DFT results

| formula | space group | case | measured | theory | remark | result |
|---|---|---|---|---|---|---|
| ordered W1.5Mo0.5CuCo5 | No. 123 | under 7.5 GPa | - | v2-sregTM | - | density of electronic states g(E) within roughly 0.4 eV on either side of the Fermi level 0.783 states/eV per atom; near-EF spin polarization -11.53 % |
| Al3 Cu7 Ru2 | No. 119 | +1% (001) biaxial strain | - | BEEF-vdW | - | density of electronic states g(E) within roughly 0.4 eV on either side of the Fermi level 0.446 states/eV per atom; near-EF spin polarization -5.25 %; maximum spin magnetic moment on a single atom 0.315 μB |
| As1 Mn1 O1 Rh1 | No. 59 | magnetic ordering: 90° spiral | - | PBEsol | - | density of electronic states g(E) within roughly 0.4 eV on either side of the Fermi level 0.466 states/eV per atom; maximum spin magnetic moment on a single atom 3.827 μB; ΔE vs. the calculation with initially parallel spins -37.90 meV per Mn atom |
| Co5 Cu2 Ti7 | No. 123 | - | - | BEEF-vdW | - | density of electronic states g(E) within roughly 0.4 eV on either side of the Fermi level 1.221 states/eV per atom |
| Ni8 Rh1 Ti2 | No. 12 | - | - | PBEsol | - | density of electronic states g(E) within roughly 0.4 eV on either side of the Fermi level 1.172 states/eV per atom |
| Co6 Ge4 Pt1 | No. 156 | -3% (0001) biaxial strain | - | r2SCAN | - | density of electronic states g(E) within roughly 0.4 eV on either side of the Fermi level 0.596 states/eV per atom; near-EF spin polarization -36.36 %; maximum spin magnetic moment on a single atom 1.872 μB |
| Ba1 O8 V5 | No. 83 | using the BaNb5O8 cell parameters | - | PBEsol | - | density of electronic states g(E) within roughly 0.4 eV on either side of the Fermi level 0.376 states/eV per atom |
| Ca1 Fe1 O6 Os1 | No. 162 | using the BaOsFeO6 cell parameters | - | PBEsol | doubtful | density of electronic states g(E) within roughly 0.4 eV on either side of the Fermi level 0.475 states/eV per atom |
| InBi | P2/m | P2/m order with 42% unlike pairs | - | HSE06 | - | density of electronic states g(E) within roughly 0.4 eV on either side of the Fermi level 0.423 states/eV per atom |
| ordered Hf0.5Zr0.5CuGa | No. 187 | uniaxial strain ε = +1% along [0001] | - | PBEsol | - | density of electronic states g(E) within roughly 0.4 eV on either side of the Fermi level 0.668 states/eV per atom; total energy per atom referenced to zero strain 0.322 meV atom⁻¹; uniaxial stress (+ tensile, − compressive) 0.841 GPa |
| Ag1 O8 P2 Rh1 | No. 12 | +1% (001) biaxial strain | - | PBEsol | - | density of electronic states g(E) within roughly 0.4 eV on either side of the Fermi level 0.514 states/eV per atom; near-EF spin polarization -0.43 %; maximum spin magnetic moment on a single atom 0.044 μB |
| Bi4 Ni1 Pd3 Zr4 | No. 42 | - | - | rev-vdW-DF2 | - | density of electronic states g(E) within roughly 0.4 eV on either side of the Fermi level 0.765 states/eV per atom |
| ordered Ge0.5Si4.5C | No. 156 | - | - | rMS-RPBEl | - | density of electronic states g(E) within roughly 0.4 eV on either side of the Fermi level 0.103 states/eV per atom |
| Ni1 P3 Si2 | No. 8 | ordered, space group Imm2 | - | LDA | - | density of electronic states g(E) within roughly 0.4 eV on either side of the Fermi level 0.263 states/eV per atom |
| pyrochlore Lu2V2O7 | Fd-3m | at 4 GPa | Lu2V2O7 (Fd-3m) at ambient pressure: ordered moment 0.95 μB (powder, for V, 5 K, SQUID saturation moment per V) | vdW-DF2 | - | density of electronic states g(E) within roughly 0.4 eV on either side of the Fermi level 0.396 states/eV per atom; near-EF spin polarization 93.12 %; maximum spin magnetic moment on a single atom 0.962 μB |
| Ge3 Mn1 Ru4 | No. 139 | - | - | r2SCAN | - | density of electronic states g(E) within roughly 0.4 eV on either side of the Fermi level 0.441 states/eV per atom; Hill-averaged shear modulus GH 70.16 GPa; polycrystalline Young's modulus (Hill) 190.9 GPa; maximum spin magnetic moment on a single atom 3.612 μB; Poisson's ratio νH in the Hill approximation 0.361; longitudinal acoustic velocity (polycrystalline average) 5.558 km s⁻¹ |
| Co2 Fe1 Mn3 Ni6 | No. 25 | (001)-plane biaxial strain: +2%, cell clamped out of plane | - | PBEsol | - | density of electronic states g(E) within roughly 0.4 eV on either side of the Fermi level 1.257 states/eV per atom; near-EF spin polarization 9.91 %; maximum spin magnetic moment on a single atom 2.893 μB; total energy per atom referenced to zero strain 12.52 meV atom⁻¹; mean in-plane normal stress in the tension-positive convention 8.788 GPa |
| Hf4Pt2In5 | P2/m | - | - | PBEsol | - | density of electronic states g(E) within roughly 0.4 eV on either side of the Fermi level 0.499 states/eV per atom |
| FeAlO4 | P21/c | on the lattice of RuAlO4 | - | r2SCAN | - | density of electronic states g(E) within roughly 0.4 eV on either side of the Fermi level 0.182 states/eV per atom; near-EF spin polarization -21.12 %; maximum spin magnetic moment on a single atom 2.483 μB |
| TiCoIrCu | P4222 | on the lattice of TiCoIrAl | - | N12 | - | density of electronic states g(E) within roughly 0.4 eV on either side of the Fermi level 0.909 states/eV per atom; near-EF spin polarization -27.62 %; maximum spin magnetic moment on a single atom 0.640 μB |
| Fe4 Mn1 Pt3 | No. 6 | - | - | PBEsol | - | density of electronic states g(E) within roughly 0.4 eV on either side of the Fermi level 0.982 states/eV per atom; maximum spin magnetic moment on a single atom 2.846 μB |
| Mn3 Pd7 | No. 12 | opposite spins on successive (010) layers | - | BEEF-vdW | - | density of electronic states g(E) within roughly 0.4 eV on either side of the Fermi level 0.699 states/eV per atom; maximum spin magnetic moment on a single atom 3.928 μB |
| C26H12Br4FeO2S12 | C2/c | +1% biaxial strain in the (001) plane | - | r2SCAN+D3(BJ) | - | density of electronic states g(E) within roughly 0.4 eV on either side of the Fermi level 0.082 states/eV per atom; near-EF spin polarization -25.88 %; maximum spin magnetic moment on a single atom 3.845 μB |
| Hf1 O8 Ta1 Ti2 | No. 12 | - | - | PBEsol | - | density of electronic states g(E) within roughly 0.4 eV on either side of the Fermi level 0.453 states/eV per atom; near-EF spin polarization 42.20 %; maximum spin magnetic moment on a single atom 0.356 μB |
| Ag12 Au1 Cu1 | No. 65 | uniaxial strain ε = -0.5% along [100] | - | r2SCAN | - | density of electronic states g(E) within roughly 0.4 eV on either side of the Fermi level 0.253 states/eV per atom |
| LaYRh2In4 | C2/m | at 3 GPa | - | LDA | - | density of electronic states g(E) within roughly 0.4 eV on either side of the Fermi level 0.505 states/eV per atom |
| S1 Se9 Sn3 W2 | No. 156 | - | - | LDA | - | density of electronic states g(E) within roughly 0.4 eV on either side of the Fermi level 0.299 states/eV per atom |
| ordered MgHf0.5Zr0.5RhGa | No. 42 | - | - | BEEF-vdW | - | density of electronic states g(E) within roughly 0.4 eV on either side of the Fermi level 0.505 states/eV per atom |
| Ge6 Mg1 | No. 63 | - | - | GFN1-xTB (tight binding) | doubtful: it relaxed to a cell whose proportions differ from the given one's by over 8% | density of electronic states g(E) within roughly 0.4 eV on either side of the Fermi level 0.068 states/eV per atom |
| ordered Ni5Sn0.5Si0.5Se2 | No. 65 | uniaxial strain ε = -1.6% along [001] | - | N12 | - | density of electronic states g(E) within roughly 0.4 eV on either side of the Fermi level 0.589 states/eV per atom |
| Ir1 Mn1 Pt6 | No. 139 | +1.2% (001) biaxial strain | - | r2SCAN | - | density of electronic states g(E) within roughly 0.4 eV on either side of the Fermi level 0.994 states/eV per atom; maximum spin magnetic moment on a single atom 4.282 μB; total energy per atom referenced to zero strain 4.146 meV atom⁻¹; mean in-plane normal stress in the tension-positive convention 3.539 GPa |
| LaOs4As12 | Im-3 | -0.8% uniaxial strain along [111] | - | r2SCAN | - | density of electronic states g(E) within roughly 0.4 eV on either side of the Fermi level 0.575 states/eV per atom; total energy per atom referenced to zero strain 0.763 meV atom⁻¹; uniaxial stress (+ tensile, − compressive) -1.674 GPa |